DFT results

NaSc7Ta2C6Cl6 (C2/m, no. 12)
functional: r2SCAN
volume per atom: 16.3 A^3/atom

CuPb2Bi2 (P4bm, no. 100)
functional: r2SCAN
volume per atom: 27.8 A^3/atom

Ba3Ag2O5 (Immm, no. 71)
functional: r2SCAN
volume per atom: 17.6 A^3/atom

Sr10Mg9Si10 (P-4, no. 81)
functional: r2SCAN
volume per atom: 26.6 A^3/atom

AgBi2Te4 (R-3m, no. 166)
functional: r2SCAN+rVV10
volume per atom: 31.2 A^3/atom

CaB2O4 (Pbcn, no. 60)
functional: PBEsol
volume per atom: 10.9 A^3/atom
experiment: volume 10.98 Å³/atom (diffraction)

SrInSnBr5 (P21/c, no. 14)
functional: r2SCAN+rVV10
volume per atom: 30.9 A^3/atom

Al2SnS4 (Pnna, no. 52)
functional: r2SCAN+rVV10
volume per atom: 23.3 A^3/atom

Co3Cu5C (P-3m1, no. 164), without spin polarization
functional: r2SCAN
volume per atom: 10.4 A^3/atom

HfGe3O8 (P-3m1, no. 164)
functional: PBEsol
volume per atom: 10.5 A^3/atom

MgAlTe2I (I-42d)
functional: r2SCAN+rVV10
volume per atom: 34.0 A^3/atom

K15In7Ir8O30 (P-1, no. 2)
functional: r2SCAN
volume per atom: 13.6 A^3/atom